Simulation summary

We ran HSE06 on As3 Cu1 Pb2 (space group Cc) and found that its average volume per atom is 27.4 Å3/atom.

Experimentally, unstrained CuSbS2 (Pnma) has a volume of 20.69 Å³/atom (diffraction). When chalcostibite CuSbS2 (space group Pnma) (-1% (001) biaxial strain) is calculated with r2SCAN, the average volume per atom is 20.8 Å3/atom.

When Al3 Pd2 Pt1 (space group P4/mmm) is calculated with SOGGA, the calculated VBM–CBM gap is 0.00 eV.

When Ag1 Al1 Ga4 Te8 (space group P-42m) is calculated with LDA, the formation energy per atom is -0.28 eV per atom.

When Cs1 F5 K2 Rb2 (space group C2/m) is calculated with PBEsol, the lowest zone-center optical phonon frequency (negative if imaginary) is 47.21 cm^-1, the average high-frequency dielectric constant is 2.175 and the directionally averaged long-wavelength refractive index is 1.475.

We ran LDA on K1 Na1 S1 (space group P6_3/mmc) (remark: doubtful: it relaxed to a cell whose proportions differ from the given one's by over 8%) and found that its Debye temperature from elastic constants is 322.7 K.

When As2 Ti1 Zr1 (space group P-3m1) is calculated with PET-OMat-S (machine-learned potential), the shear modulus (VRH average) is 42.78 GPa, the Young's modulus (Voigt–Reuss–Hill average) is 113.5 GPa, the single-crystal elastic constant C11 is 160.9 GPa, the single-crystal elastic constant C12 is 66.97 GPa, the single-crystal elastic constant C13 is 90.73 GPa and the single-crystal elastic constant C33 is 166.8 GPa.

When Ge2 Mg1 Pd1 Sr1 (space group I-4m2) (+1.5% shear deformation between [100] and [001]) is calculated with PET-OMat-S (machine-learned potential), the E_strain is 0.637 meV/atom and the τ_shear is 0.654 GPa.

We ran PBEsol on In2Ga4AlSb7 (space group Imm2) and found that its lowest zone-center optical phonon frequency (negative if imaginary) is 30.20 cm^-1.

We ran GFN1-xTB (tight binding) on As1 B4 P3 (space group P-43m) and found that its bulk modulus K is 159 GPa.

We ran HSE06 on BaPt2P4 (space group Immm) and found that its D(E) averaged from about 0.2 eV below to about 0.2 eV above E_F is 0.162 states/eV per atom, its shear modulus (VRH average) is 49.86 GPa, its Young's modulus (Voigt–Reuss–Hill average) is 130.8 GPa, its ν_VRH is 0.312, its longitudinal wave velocity of the polycrystalline aggregate is 4.822 km/s and its S-wave velocity of the polycrystalline material is 2.521 km/s.

When Al2 Ga1 Mn2 Ru1 (space group I4mm) is calculated with PBEsol+DMFT, the largest lasting magnetic moment of any d shell in the paramagnetic regime is 2.744 μ_B and the largest instantaneous d-shell magnetic moment is 3.086 μ_B.

We ran r2SCAN on Sn1 Ta1 Zr1 (space group P4/nmm) and found that its D(E) averaged from about 0.2 eV below to about 0.2 eV above E_F is 0.466 states/eV per atom, its free-carrier plasma energy averaged over all directions is 3.880 eV, its in-plane Drude plasma frequency is 4.400 eV, its free-carrier plasma energy in the c direction is 2.537 eV, its ρ_0λ averaged over transport directions is 18.39 10⁻¹⁶ Ω m² and its in-plane ρλ product is 15.32 10⁻¹⁶ Ω m².

Experimentally, GeO (amorphous) has a refractive index of 1.78. We ran PBEsol on GeO (space group P213) and found that its average high-frequency dielectric constant is 7.033, its directionally averaged long-wavelength refractive index is 2.652 and its birefringence (n_e − n_o) is 0.000.

When Ge1 O3 Zn1 (space group Amm2) (+1% uniaxial deformation along [010]) is calculated with LDA, the average volume per atom is 13.8 Å3/atom.

We ran PET-OMAD-S (machine-learned potential) on Mo6SnGe (space group Pm-3) and found that its S-wave velocity of the polycrystalline material is 3.398 km/s and its Debye temperature from elastic constants is 452.0 K.

We ran SevenNet-l3i5 (machine-learned potential) on Mg4 Se5 Zn1 (space group I-4m2) and found that its bulk modulus K is 46 GPa.

We ran PET-MAD-S 1.6 (machine-learned potential) on B3 In2 Sb5 (space group R3m) and found that its formation energy per atom is 0.35 eV per atom.

When Mo3 Nb2 (space group R-3m) (under 6 GPa) is calculated with HSEsol (remark: without LO-TO splitting), the maximum zone-center phonon frequency (no LO-TO splitting) is 270 cm^-1.

Experiment gives HfCo2Sn (Fm-3m) a = 6.227 Å and a density of 11.56 g/cm³ (AlCu2Mn type, X-ray density). When Heusler HfCo2Sn is calculated with r2SCAN, the length of lattice vector a is 6.221 Å, the ρ is 11.45 g/cm³ and the average nearest-neighbor distance is 2.694 Å.

When Ga2 S2 Te2 Zn1 (space group P1) is calculated with r2SCAN, the average volume per atom is 25.8 Å3/atom.

We ran PET-OMAD-S (machine-learned potential) on B1 Ga1 In3 N1 P4 (space group Cm) and found that its shear modulus (VRH average) is 42.43 GPa, its Young's modulus (Voigt–Reuss–Hill average) is 109.3 GPa, its highest phonon frequency at q = 0 for the cell used in the calculation is 884.1 cm^-1, its energy relative to the composition-weighted average of Ga4BNP4 and In4BNP4 in their Cm forms is 7.487 meV/atom, its ν_VRH is 0.288 and its longitudinal wave velocity of the polycrystalline aggregate is 5.356 km/s.

We ran LDA on NaLi3Se2 (space group P-4m2) and found that its lowest zone-center optical phonon frequency (negative if imaginary) is 96.36 cm^-1.

When Cu2 Pd1 Sn2 (space group P-6m2) is calculated with SOGGA, the average volume per atom is 17.5 Å3/atom.

When Be2 Hg1 S4 Zn1 (space group R3m) is calculated with PET-MAD-S 1.6+D3(BJ) (machine-learned potential), the shear modulus (VRH average) is 36.54 GPa, the Young's modulus (Voigt–Reuss–Hill average) is 94.78 GPa, the single-crystal elastic constant C11 is 120.0 GPa, the single-crystal elastic constant C12 is 49.49 GPa, the single-crystal elastic constant C13 is 46.50 GPa and the single-crystal elastic constant C33 is 186.9 GPa.

We ran LDA on Al2 O5 Sn1 (space group Cmcm) (remark: doubtful: it includes the strain energy of another functional's geometry) and found that its formation energy per atom is -2.71 eV per atom.

We ran PBEsol on Cd1 Hg1 Se4 Zn2 (space group P3m1) (+2.25% shear deformation between [11-20] and [1-100]) and found that its lowest zone-center optical phonon frequency (negative if imaginary) is 21.40 cm^-1.

When Al3 As2 Ga1 P2 (space group Amm2) (under 6 GPa) is calculated with PBEsol, the average volume per atom is 20.2 Å3/atom.

We ran PBEsol on Ag1 Ga1 Mn2 Te4 (space group I-42m) (remark: not the ground state) and found that its average volume per atom is 29.8 Å3/atom.

When Sb4Al4NAs7 (space group R3m) is calculated with r2SCAN, the ρ is 4.571 g/cm³, the average nearest-neighbor distance is 2.449 Å, the length of lattice vector a is 3.998 Å, the lattice parameter c is 89.22 Å and the mean Sb-site bond distance (CN = 4) is 2.752 Å.

When Ba1 Bi2 O6 (space group P-31m) is calculated with r2SCAN, the electron effective mass m* is 0.46 m_e.

We ran WC on NbMo3 (space group Fm-3m) and found that its D(E) averaged from about 0.2 eV below to about 0.2 eV above E_F is 0.531 states/eV per atom, its mean Fermi speed is 6.773 10⁵ m/s, its shear modulus (VRH average) is 110.3 GPa, its Young's modulus (Voigt–Reuss–Hill average) is 288.8 GPa, its single-crystal elastic constant C11 is 452.9 GPa and its single-crystal elastic constant C12 is 152.3 GPa.